First-principles data

Crystal; Symmetry; System; expt.; Theory; Remark; Result
WTa3O8; Cmmm; biaxial ε∥ = +1%, (001) plane; -; PBE; -; "cell parameter a 7.120 Å; b-axis lattice constant 7.155 Å; unit-cell parameter c 5.646 Å; density 9.868 g/cm³; nearest-neighbor distance averaged over all atoms 2.031 Å; d_min(Ta–first shell) 2.038 Å"
Sr2ScTaO6; Amm2; -; -; PBEsol; -; formation energy from the elements -3.2 eV/atom
Hf2ZrNbO8; Cmmm; -; -; LAK; doubtful; density of electronic states g(E) within roughly 0.4 eV on either side of the Fermi level 0.306 states/eV per atom
GaAl2As3; Cm; ordering with Cm symmetry, 39% of pairs unlike; -; MACE-MPA-0 (machine-learned potential); -; K0 78 GPa
Al2Ga2P2AsSb; Cm; under biaxial strain of -1.5% in the (100) plane, other dimensions fixed; -; HSE06@PBE; -; calculated min. direct gap 1.363 eV
NbW3S7Se; Pm; -1.5% uniaxial strain along [010]; -; PBE+D3(BJ); -; "strain-induced change in total energy 2.867 meV atom⁻¹; applied uniaxial stress (σ > 0 for tension) -3.439 GPa"
Zr2Ni; I4/mcm; biaxial ε∥ = +2.4%, (001) plane; -; EAM (force field); -; "strain-induced change in total energy 8.994 meV atom⁻¹; average in-plane stress (tensile positive) 3.265 GPa"
HfTiO4; Pmn21; biaxial ε∥ = +1.5%, (001) plane; -; PBEsol; -; "strain-induced change in total energy 2.554 meV atom⁻¹; average in-plane stress (tensile positive) 1.556 GPa"
Ge2STe; R3m; biaxial ε∥ = +1%, (10-10) plane; -; PBE; -; cell volume per atom 25 Å³ per atom
Y2CoZn4Pb4; Pmm2; -; -; PET-OMat-S (machine-learned potential); -; formation energy from the elements -0.2 eV/atom
AuCu2; P-3m1; uniaxial strain ε = -3% along [0001]; -; rev-vdW-DF2; -; "density of electronic states g(E) within roughly 0.2 eV on either side of the Fermi level 0.288 states/eV per atom; average band velocity magnitude at EF 10.61 10⁵ m/s"
HgZn3S2Se2; Cm; uniaxial strain ε = -0.75% along [100]; -; r2SCAN; -; "strain-induced change in total energy 0.372 meV atom⁻¹; applied uniaxial stress (σ > 0 for tension) -0.624 GPa"
LaLuTaNbO8; P2; -; -; PBEsol; -; electron band mass 2.29 m₀
W3MoSe8; Imm2; biaxial ε∥ = +0.8%, (010) plane; -; PBE+D3(BJ); -; "strain-induced change in total energy 1.695 meV atom⁻¹; average in-plane stress (tensile positive) 1.783 GPa"
TlAlH4; I4/mcm; biaxial ε∥ = +4.5%, (001) plane; -; CHGNet 0.3.0 (machine-learned potential); -; "strain-induced change in total energy 5.553 meV atom⁻¹; average in-plane stress (tensile positive) 1.663 GPa"
stannite-type Cu2HgGeS4; -; +2.25% axial strain along [110] at fixed cross-section; unstrained Cu2HgGeS4 (high-temperature orthorhombic, Pmn21): band gap = 1.6 eV; PBE; doubtful: the gap is so narrow that the bands may be crossed or inverted; calculated bandgap energy 0.0 eV
In3V3As8; Pm; -; -; LDA; -; net magnetization 0.0 Bohr magnetons per atom
YSc2N3; P-3m1; uniaxial strain ε = +2% along [0001]; -; PET-OMat-S+D3(BJ) (machine-learned potential); -; frequency of the lowest Γ-point optical mode (negative values denote imaginary frequencies) 144.3 cm^-1
SnGe7Si4; Cm; -; -; GFN1-xTB (tight binding); -; frequency of the lowest Γ-point optical mode (negative values denote imaginary frequencies) 37.64 cm^-1
WSeTe; P-3m1; -; -; r²SCAN+D3(BJ); -; "cell parameter a 3.414 Å; unit-cell parameter c 13.62 Å; density 9.430 g/cm³; nearest-neighbor distance averaged over all atoms 2.601 Å"
VRh2Sn; I4/mmm; biaxial ε∥ = +1%, (001) plane; -; LDA; -; calculated bandgap energy 0.0 eV
CsBeNiF6; Imma; -; -; PBE+U; -; net magnetization 0.0 Bohr magnetons per atom
TiSSe; -; sheet; -; rSCAN; -; density of electronic states g(E) within roughly 0.2 eV on either side of the Fermi level 0.137 states/eV per atom
K2MoCl6; Fm-3m; +2.25% biaxial strain in the (111) plane; -; SCAN; -; "density of electronic states g(E) within roughly 0.2 eV on either side of the Fermi level 0.552 states/eV per atom; degree of spin polarisation around EF 100 %; maximum local spin moment 1.783 Bohr magnetons"
MnAl; Pm-3m; -; MnAl (τ, P4/mmm): ordered moment = 1.94 μB (for Mn); BLYP; -; "density of electronic states g(E) within roughly 0.2 eV on either side of the Fermi level 0.999 states/eV per atom; average band velocity magnitude at EF 2.721 10⁵ m/s; degree of spin polarisation around EF -82.33 %; maximum local spin moment 1.770 Bohr magnetons"
Si2GeSn; R3m; under biaxial strain of -3.6% in the (0001) plane, other dimensions fixed; -; MACE-MPA-0 (machine-learned potential); -; "strain-induced change in total energy 33.12 meV atom⁻¹; average in-plane stress (tensile positive) -6.459 GPa"
Ta2MoCo9; R-3m; uniaxial strain ε = -1.6% along [0001]; -; PET-OMat-S (machine-learned potential); -; cell volume per atom 12 Å³ per atom
tetragonal CsO2; -; biaxial ε∥ = +2%, (001) plane; unstrained CsO2 (I4/mmm): volume = 24.55 Å³/atom (diffraction); PBEsol; -; cell volume per atom 23 Å³ per atom
antiperovskite Ca3SnO; Pm-3m; -; -; MACE-MPA-0 (machine-learned potential); without LO-TO splitting; highest-frequency Γ mode without LO–TO splitting 273 cm^-1
Pb3ZnS4; R-3m; -; -; PET-MAD-S 1.6 (machine-learned potential); -; "C11 63.91 GPa; C12 72.71 GPa; C13 50.71 GPa; C33 105.2 GPa; C44 27.39 GPa"
SnGeO4; P2/c; biaxial ε∥ = -1.2%, (100) plane; -; PET-OMAD-S (machine-learned potential); -; "strain-induced change in total energy 2.970 meV atom⁻¹; average in-plane stress (tensile positive) -3.778 GPa"
HgCu4S3Se2; Cm; -; -; LDA; -; formation energy from the elements -0.2 eV/atom